First-principles data

Ag2GaSe2I [I-4m2, #119], element: Ag
functional: a learned potential, harmonic, on a structure that the potential relaxed and DFT didn't
lowest Γ-point optical phonon frequency from a machine-learned potential (negative if imaginary): 21 cm-1
highest zone-centre mode wavenumber from an ML force field neglecting LO/TO splitting: 275 cm-1
phonon ω_min over cell-doubling q (ML potential, < 0 if imaginary): -11 cm-1
largest imaginary phonon frequency from a machine-learning potential (given as negative, 0 if none): -11 cm-1
maximum phonon frequency (machine-learning potential): 284 cm-1

HfBH [R-3m, #166]
functional: PET-MAD, harmonic (on a structure that the potential relaxed and DFT didn't)
lowest Γ-point optical phonon frequency from a machine-learned potential (negative if imaginary): 123 cm-1
highest zone-centre mode wavenumber from an ML force field neglecting LO/TO splitting: 1358 cm-1
phonon ω_min over cell-doubling q (ML potential, < 0 if imaginary): 50 cm-1
largest imaginary phonon frequency from a machine-learning potential (given as negative, 0 if none): 0 cm-1
maximum phonon frequency (machine-learning potential): 1359 cm-1
average phonon frequency from a machine-learning interatomic potential: 643 cm-1

TiNb2Ge2 [Pmc2_1, #26], element: Ge
functional: a learned potential, harmonic, on a structure that the potential relaxed and DFT didn't
lowest Γ-point optical phonon frequency from a machine-learned potential (negative if imaginary): 112 cm-1
highest zone-centre mode wavenumber from an ML force field neglecting LO/TO splitting: 314 cm-1
phonon ω_min over cell-doubling q (ML potential, < 0 if imaginary): 78 cm-1
largest imaginary phonon frequency from a machine-learning potential (given as negative, 0 if none): 0 cm-1
maximum phonon frequency (machine-learning potential): 331 cm-1
average phonon frequency from a machine-learning interatomic potential: 205 cm-1

AcAu3 [Fm-3m, #225]
functional: PET-OMat, harmonic (on a structure that the potential relaxed and DFT didn't)
lowest Γ-point optical phonon frequency from a machine-learned potential (negative if imaginary): 40 cm-1
highest zone-centre mode wavenumber from an ML force field neglecting LO/TO splitting: 99 cm-1
phonon ω_min over cell-doubling q (ML potential, < 0 if imaginary): -32 cm-1
largest imaginary phonon frequency from a machine-learning potential (given as negative, 0 if none): -32 cm-1
maximum phonon frequency (machine-learning potential): 102 cm-1

Li4PdPt3H4 [P4/mmm, #123], element: H
functional: a learned potential, harmonic, on a structure that the potential relaxed and DFT didn't
lowest Γ-point optical phonon frequency from a machine-learned potential (negative if imaginary): 77 cm-1
highest zone-centre mode wavenumber from an ML force field neglecting LO/TO splitting: 1481 cm-1
phonon ω_min over cell-doubling q (ML potential, < 0 if imaginary): 48 cm-1
largest imaginary phonon frequency from a machine-learning potential (given as negative, 0 if none): 0 cm-1
maximum phonon frequency (machine-learning potential): 1707 cm-1
average phonon frequency from a machine-learning interatomic potential: 506 cm-1

ZrVO3(PO4) [R-3, #148]
functional: a learned potential, harmonic, on a structure that the potential relaxed and DFT didn't
lowest Γ-point optical phonon frequency from a machine-learned potential (negative if imaginary): 45 cm-1
highest zone-centre mode wavenumber from an ML force field neglecting LO/TO splitting: 1182 cm-1
phonon ω_min over cell-doubling q (ML potential, < 0 if imaginary): -15 cm-1
maximum phonon frequency (machine-learning potential): 1280 cm-1

Na3AlF6 [R3, #146]
functional: a learned potential, harmonic, on a structure that the potential relaxed and DFT didn't
lowest Γ-point optical phonon frequency from a machine-learned potential (negative if imaginary): 107 cm-1
highest zone-centre mode wavenumber from an ML force field neglecting LO/TO splitting: 591 cm-1
phonon ω_min over cell-doubling q (ML potential, < 0 if imaginary): 70 cm-1
largest imaginary phonon frequency from a machine-learning potential (given as negative, 0 if none): 0 cm-1
maximum phonon frequency (machine-learning potential): 682 cm-1
average phonon frequency from a machine-learning interatomic potential: 294 cm-1
lab value: Na3AlF6 (P21/c): highest zone-centre phonon 608 cm⁻¹ (powder, 295 K, ATR infrared)

TaMoSn [Pnma, #62], element: Sn
functional: a learned potential, harmonic, on a structure that the potential relaxed and DFT didn't
lowest Γ-point optical phonon frequency from a machine-learned potential (negative if imaginary): 54 cm-1
highest zone-centre mode wavenumber from an ML force field neglecting LO/TO splitting: 217 cm-1
phonon ω_min over cell-doubling q (ML potential, < 0 if imaginary): 37 cm-1
largest imaginary phonon frequency from a machine-learning potential (given as negative, 0 if none): 0 cm-1
maximum phonon frequency (machine-learning potential): 220 cm-1
average phonon frequency from a machine-learning interatomic potential: 143 cm-1

CaTiN2 [P4/nmm, #129]
functional: a learned potential, harmonic, on a structure that the potential relaxed and DFT didn't
lowest Γ-point optical phonon frequency from a machine-learned potential (negative if imaginary): 144 cm-1
highest zone-centre mode wavenumber from an ML force field neglecting LO/TO splitting: 847 cm-1
phonon ω_min over cell-doubling q (ML potential, < 0 if imaginary): 88 cm-1
largest imaginary phonon frequency from a machine-learning potential (given as negative, 0 if none): -37 cm-1
maximum phonon frequency (machine-learning potential): 873 cm-1

KNa2B3O6 [P-1, #2], element: Na
functional: a learned potential, harmonic, on a structure that the potential relaxed and DFT didn't
lowest Γ-point optical phonon frequency from a machine-learned potential (negative if imaginary): 72 cm-1
highest zone-centre mode wavenumber from an ML force field neglecting LO/TO splitting: 1575 cm-1
phonon ω_min over cell-doubling q (ML potential, < 0 if imaginary): 40 cm-1
largest imaginary phonon frequency from a machine-learning potential (given as negative, 0 if none): 0 cm-1
maximum phonon frequency (machine-learning potential): 1581 cm-1
average phonon frequency from a machine-learning interatomic potential: 527 cm-1

YAg3Ga2 [P6/mmm, #191], element: Y
functional: PET-MAD, harmonic, on a structure that the potential relaxed and DFT didn't
lowest Γ-point optical phonon frequency from a machine-learned potential (negative if imaginary): 9 cm-1
highest zone-centre mode wavenumber from an ML force field neglecting LO/TO splitting: 227 cm-1
phonon ω_min over cell-doubling q (ML potential, < 0 if imaginary): -15 cm-1
largest imaginary phonon frequency from a machine-learning potential (given as negative, 0 if none): -15 cm-1
maximum phonon frequency (machine-learning potential): 254 cm-1

Ba3Ga3AlAs2O14 [P321, #150]
functional: a learned potential, harmonic, on a structure that the potential relaxed and DFT didn't
lowest Γ-point optical phonon frequency from a machine-learned potential (negative if imaginary): -35 cm-1
highest zone-centre mode wavenumber from an ML force field neglecting LO/TO splitting: 894 cm-1
phonon ω_min over cell-doubling q (ML potential, < 0 if imaginary): -55 cm-1
largest imaginary phonon frequency from a machine-learning potential (given as negative, 0 if none): -55 cm-1
maximum phonon frequency (machine-learning potential): 935 cm-1

Tl2P2S6 [Immm], element: Tl
functional: a learned potential, harmonic, on a structure that the potential relaxed and DFT didn't
lowest Γ-point optical phonon frequency from a machine-learned potential (negative if imaginary): 28 cm-1
highest zone-centre mode wavenumber from an ML force field neglecting LO/TO splitting: 655 cm-1
phonon ω_min over cell-doubling q (ML potential, < 0 if imaginary): 23 cm-1
largest imaginary phonon frequency from a machine-learning potential (given as negative, 0 if none): 0 cm-1
maximum phonon frequency (machine-learning potential): 679 cm-1
average phonon frequency from a machine-learning interatomic potential: 232 cm-1

TaPdAu2 [Pmmn, #59], element: Au
functional: a learned potential, harmonic, on a structure that the potential relaxed and DFT didn't
lowest Γ-point optical phonon frequency from a machine-learned potential (negative if imaginary): 73 cm-1
highest zone-centre mode wavenumber from an ML force field neglecting LO/TO splitting: 201 cm-1
phonon ω_min over cell-doubling q (ML potential, < 0 if imaginary): 54 cm-1
largest imaginary phonon frequency from a machine-learning potential (given as negative, 0 if none): 0 cm-1
maximum phonon frequency (machine-learning potential): 201 cm-1
average phonon frequency from a machine-learning interatomic potential: 123 cm-1

Nb2WGe2 [P4/mbm], element: Ge
functional: a learned potential, harmonic, on a structure that the potential relaxed and DFT didn't
lowest Γ-point optical phonon frequency from a machine-learned potential (negative if imaginary): 86 cm-1
highest zone-centre mode wavenumber from an ML force field neglecting LO/TO splitting: 303 cm-1
phonon ω_min over cell-doubling q (ML potential, < 0 if imaginary): 14 cm-1
largest imaginary phonon frequency from a machine-learning potential (given as negative, 0 if none): 0 cm-1
maximum phonon frequency (machine-learning potential): 314 cm-1
average phonon frequency from a machine-learning interatomic potential: 178 cm-1

NaCo2As2 [I4/mmm], element: Na
functional: PET-OMat, harmonic, on a structure that the potential relaxed and DFT didn't
lowest Γ-point optical phonon frequency from a machine-learned potential (negative if imaginary): 115 cm-1
highest zone-centre mode wavenumber from an ML force field neglecting LO/TO splitting: 305 cm-1
phonon ω_min over cell-doubling q (ML potential, < 0 if imaginary): 27 cm-1
largest imaginary phonon frequency from a machine-learning potential (given as negative, 0 if none): 0 cm-1
maximum phonon frequency (machine-learning potential): 316 cm-1
average phonon frequency from a machine-learning interatomic potential: 182 cm-1

NaLiSO4 [P-3, #147]
functional: a learned potential, harmonic, on a structure that the potential relaxed and DFT didn't
lowest Γ-point optical phonon frequency from a machine-learned potential (negative if imaginary): 29 cm-1
highest zone-centre mode wavenumber from an ML force field neglecting LO/TO splitting: 1222 cm-1
phonon ω_min over cell-doubling q (ML potential, < 0 if imaginary): 31 cm-1
largest imaginary phonon frequency from a machine-learning potential (given as negative, 0 if none): 0 cm-1
maximum phonon frequency (machine-learning potential): 1289 cm-1
average phonon frequency from a machine-learning interatomic potential: 475 cm-1

SnGeS3 [C2/c]
functional: a learned potential, harmonic, on a structure that the potential relaxed and DFT didn't
lowest Γ-point optical phonon frequency from a machine-learned potential (negative if imaginary): -35 cm-1
highest zone-centre mode wavenumber from an ML force field neglecting LO/TO splitting: 427 cm-1
phonon ω_min over cell-doubling q (ML potential, < 0 if imaginary): 16 cm-1
largest imaginary phonon frequency from a machine-learning potential (given as negative, 0 if none): -35 cm-1
maximum phonon frequency (machine-learning potential): 447 cm-1
lab value: SnGeS3 (P21/c): highest zone-centre phonon 432 cm⁻¹ (single crystal, 4.2 K, unpolarised Raman scattering)

Ca4BiAsI2 [R-3m, #166]
functional: a learned potential, harmonic, on a structure that the potential relaxed and DFT didn't
lowest Γ-point optical phonon frequency from a machine-learned potential (negative if imaginary): 36 cm-1
highest zone-centre mode wavenumber from an ML force field neglecting LO/TO splitting: 225 cm-1
phonon ω_min over cell-doubling q (ML potential, < 0 if imaginary): 19 cm-1
largest imaginary phonon frequency from a machine-learning potential (given as negative, 0 if none): 0 cm-1
maximum phonon frequency (machine-learning potential): 237 cm-1
average phonon frequency from a machine-learning interatomic potential: 121 cm-1

Ti2NbMo2 [I4/mmm, #139]
functional: PET-MAD, harmonic (on a structure that the potential relaxed and DFT didn't)
lowest Γ-point optical phonon frequency from a machine-learned potential (negative if imaginary): 106 cm-1
highest zone-centre mode wavenumber from an ML force field neglecting LO/TO splitting: 262 cm-1
phonon ω_min over cell-doubling q (ML potential, < 0 if imaginary): 45 cm-1
largest imaginary phonon frequency from a machine-learning potential (given as negative, 0 if none): 0 cm-1
maximum phonon frequency (machine-learning potential): 263 cm-1
average phonon frequency from a machine-learning interatomic potential: 182 cm-1

YZrNi2H6 [Amm2, #38], element: H
functional: PET-MAD, harmonic (on a structure that the potential relaxed and DFT didn't)
lowest Γ-point optical phonon frequency from a machine-learned potential (negative if imaginary): 113 cm-1
highest zone-centre mode wavenumber from an ML force field neglecting LO/TO splitting: 1376 cm-1
phonon ω_min over cell-doubling q (ML potential, < 0 if imaginary): 76 cm-1
largest imaginary phonon frequency from a machine-learning potential (given as negative, 0 if none): 0 cm-1
maximum phonon frequency (machine-learning potential): 1379 cm-1
average phonon frequency from a machine-learning interatomic potential: 664 cm-1

RuO3 [Pm-3m]
functional: a learned potential, harmonic, on a structure that the potential relaxed and DFT didn't
lowest Γ-point optical phonon frequency from a machine-learned potential (negative if imaginary): 238 cm-1
highest zone-centre mode wavenumber from an ML force field neglecting LO/TO splitting: 678 cm-1
phonon ω_min over cell-doubling q (ML potential, < 0 if imaginary): -87 cm-1
largest imaginary phonon frequency from a machine-learning potential (given as negative, 0 if none): -87 cm-1
maximum phonon frequency (machine-learning potential): 853 cm-1

Cs2AgPdBr5 [P4/mmm, #123], element: Cs
functional: PET-OMAD, harmonic (on a structure that the potential relaxed and DFT didn't)
lowest Γ-point optical phonon frequency from a machine-learned potential (negative if imaginary): 34 cm-1
highest zone-centre mode wavenumber from an ML force field neglecting LO/TO splitting: 240 cm-1
phonon ω_min over cell-doubling q (ML potential, < 0 if imaginary): 22 cm-1
largest imaginary phonon frequency from a machine-learning potential (given as negative, 0 if none): 0 cm-1
maximum phonon frequency (machine-learning potential): 244 cm-1
average phonon frequency from a machine-learning interatomic potential: 84 cm-1

Li2Ta8Au3H7 [I-4m2], element: H
functional: a learned potential, harmonic, on a structure that the potential relaxed and DFT didn't
lowest Γ-point optical phonon frequency from a machine-learned potential (negative if imaginary): 28 cm-1
highest zone-centre mode wavenumber from an ML force field neglecting LO/TO splitting: 1468 cm-1
phonon ω_min over cell-doubling q (ML potential, < 0 if imaginary): -28 cm-1
largest imaginary phonon frequency from a machine-learning potential (given as negative, 0 if none): -28 cm-1
maximum phonon frequency (machine-learning potential): 1511 cm-1